DFT results

- forsterite (Mg2SiO4) [Pnma], under uniaxial strain of +1.5% in the [100] direction: PBE electron effective mass m* 0.40 m_0
- α-Zr2N2S, biaxially strained by +2.4% in the (11-20) plane, cell otherwise fixed: PBEsol electron effective mass m* 0.42 m_0
- Li2SbNbO6 [R-3]: LDA electron effective mass m* 0.76 m_0
- ZrSnCl6 [P-31m]: optB88-vdW electron effective mass m* 2.02 m_0
- ordered Ga0.5Al0.5N [Pmn21], under uniaxial strain of -2.4% in the [100] direction: PBE electron effective mass m* 0.25 m_0
- AgLiSO4 [P63]: PBEsol+D3 electron effective mass m* 0.56 m_0
- ScGaAl2O6 [Pm]: RPBE electron effective mass m* 0.42 m_0
- Cd5ZnSSe5 [Cm], under uniaxial strain of -1.2% in the [010] direction: LAK electron effective mass m* 0.13 m_0
- HfSnS4 [P-3m1], +1.6% uniaxial strain along [11-20]: r2SCAN electron effective mass m* 0.48 m_0
- ordered In0.5Al0.5N [Cm], (001)-plane biaxial strain: +1.6%: PBEsol electron effective mass m* 0.15 m_0
- CuInW2O8 [P2], ε = +2% along [001], all other strain components zero: PBE (remark: doubtful) electron effective mass m* 2.00 m_0
- AlCu2InO4 [P2/m]: PBE electron effective mass m* 0.54 m_0
- Pb3HfSnO7 [I4mm]: rSCAN electron effective mass m* 0.50 m_0
- Pb4BeS4Se [Cm]: PBE electron effective mass m* 0.33 m_0
- InGaP2 [Pmc21]: PBE electron effective mass m* 0.07 m_0; vs lab value: InGaP2 (alloy, F-43m): electron mass = 0.092 m_e (film, optically detected cyclotron resonance)
- LaAgTa2O7 [I-4m2], under uniaxial strain of -2% in the [110] direction: PBEsol electron effective mass m* 0.51 m_0
- Sb2OTe2, free-standing 2D crystal: PBE+D3(BJ) electron effective mass m* 0.82 m_0
- Zn3MoN4 [P21]: PBEsol electron effective mass m* 0.91 m_0
- tetragonal LiH2N: AM05 electron effective mass m* 0.56 m_0
- Cu4HfS4 [I-42m]: PBEsol electron effective mass m* 0.32 m_0
- Al2BN3 [P3m1]: PBE (remark: doubtful) electron effective mass m* 0.67 m_0
- InGaScAlS6 [Cm]: PBE electron effective mass m* 0.85 m_0
- Cs2Pb2ClBr5 [Fmm2]: PBEsol electron effective mass m* 0.22 m_0
- ordered Sc0.6Ga0.4N [C2/m], biaxially strained by -2.25% in the (001) plane, cell otherwise fixed: WC (remark: doubtful) electron effective mass m* 0.40 m_0